According to r²SCAN, Ra2BaTiO5 in P4/mmm, No. 123 has a heat of formation of -3.03 eV atom⁻¹. According to GGA-PBE, Ba2Y2Rh7 in P-3m1, No. 164 has a heat of formation of -0.42 eV atom⁻¹. At the r²SCAN level, Ni3As2S2 in P-3m1, No. 164 shows a net magnetic moment μ of 0.00 μ_B/atom. According to GGA-PBEsol, SmRuGe in P4/nmm, No. 129 has an atomic volume of 20.0 Å3/atom. Experiment gives SmRuGe (Pnma) a volume of 19.11 Å³/atom (diffraction). At the r²SCAN level, NiBi2 in P-3m1 shows an atomic volume of 25.3 Å3/atom. At the r²SCAN level, a (001) slab of KPt2P in P4/nmm, No. 129 shows a surface formation energy of 0.40 J/m². According to r²SCAN+rVV10, CsLaBe4N4 in P4/nbm, No. 125 has a heat of formation of -1.20 eV atom⁻¹. At the r²SCAN+rVV10 level, CsTmS2 in P63/mmc (remark: 4f moments left out) shows a net magnetic moment μ of 0.00 μ_B/atom. At the GGA-PBEsol level, the Sc-first Zr3Si5/Si interface with 1/3 Ga in plane 2 and a doping concentration of 3 × 10²⁰ cm⁻³ shows a separation work of 2.75 J/m². According to r²SCAN+D4, GaAlS3 in P-3m1, No. 164 has a heat of formation of -0.95 eV atom⁻¹. According to r²SCAN, CaCuSi in P63/mmc, No. 194 has an atomic volume of 20.1 Å3/atom. According to HSE, kyanite-type Al2GeO5 in P-1 has a calculated minimum direct energy gap of 6.12 eV.